Computed values

## MoBO3 [R-3c]
r²SCAN+U results
bulk modulus: 192 GPa

## YIn7O12 [R-3]
DFT-r2SCAN results
formation energy: -2.07 eV/atom

## Rb2LiAlAs2 [Ibam]
G₀W₀@r²SCAN results
theoretical fundamental band gap from G₀W₀: 2.61 eV

## LaYMgO4 [I4mm], (103) surface
DFT-r2SCAN results
E_surf: 0.92 J/m^2

## CuBeGaSeS2 (110) [Cc]
r²SCAN+rVV10 results
remark: may be polar
E_surf: 0.81 J/m^2

## Ti2TcFe (221) [P4/mmm]
DFT-r2SCAN results
work function Φ: 3.98 eV

## BaPtO3 [P63/mmc]
DFT-r2SCAN results
mass per unit volume: 8.99 g/cm³
decomposition energy ΔEd (compound minus competing phases): 130 meV/atom
cohesive energy Ec: 4.86 eV/atom

## Cs2Ga7Te [R-3m]
r²SCAN+rVV10 results
magnetic moment: 0.00 Bohr magnetons per atom

## LaAl(CN2)3 (02-21) [R3c]
DFT-r2SCAN results
E_surf: 0.56 J/m^2

## Hf3ZrO [Cm], (20-1) surface
DFT-r2SCAN results
E_surf: 2.08 J/m^2

## NdTaO4 [P2_1/c]
DFT-HSE06 results
remark: 4f levels left out
theoretical smallest valence-to-conduction band separation at the same k-point: 5.38 eV
bandgap calculated with spin–orbit coupling (SOC): 5.19 eV

## Ba3LaRu2Ta2O12 [P-4m2]
DFT-r2SCAN results
formation energy: -2.80 eV/atom

## Rh3S8 [R-3]
DFT-r2SCAN results
shear modulus G: 64 GPa
elastic modulus (E): 161 GPa

## TiSnWO7 (001) [P2_1/c]
r²SCAN+rVV10 results
semilocal IP: 8.75 eV
electron affinity χ from a semilocal functional: 6.87 eV

## CuTaO3 [R-3c]
DFT-HSE06 results
theoretical smallest valence-to-conduction band separation at the same k-point: 2.14 eV
bandgap calculated with spin–orbit coupling (SOC): 2.06 eV
expt.: band gap 2.23 eV (powder, diffuse reflectance)

## Th3C4As [I-42m]
r²SCAN+rVV10 results
magnetic moment: 0.00 Bohr magnetons per atom

## BaCu2O4 [I4_1/a]
DFT-r2SCAN results
clamped-ion permittivity ε∞ computed with the r2SCAN functional: 8.25

## Ca4Pb4FeAl3V4O24 [P-43m]
DFT-HSE06 results
formation energy: -2.32 eV/atom

## InZr4N3 [P6_3/mmc]
DFT-r2SCAN results
formation energy: -1.59 eV/atom

## RbPbBr3 [Cmcm]
r²SCAN+rVV10 results
shear modulus G: 8 GPa
elastic modulus (E): 22 GPa

## Li5Cd2N3 [R-3m]
DFT-r2SCAN results
volume: 11.7 Å³ per atom

## Sr3P2H4 [P21/m]
DFT-r2SCAN results
volume: 19.9 Å³ per atom

## LaPdGe2 [Cmcm], element: Pd
DFT-r2SCAN results
specific surface energy of the easiest face in its most favourable termination: 0.85 J/m^2
Φ (lowest-energy face, lowest-energy termination): 3.97 eV
proportion of palladium on the lowest-energy crystal face as viewed from above: 10 %

## Hg2CdZnS4 [P-4]
DFT-r2SCAN results
theoretical smallest valence-to-conduction band separation at the same k-point: 0.61 eV